cubic ScN, ε_[110] = -2.4%, uniaxial
functional: DFT-PBEsol
V/N: 11.0 A^3/atom
measured: unstrained ScN (Fm-3m): volume 11.46 Å³/atom (diffraction)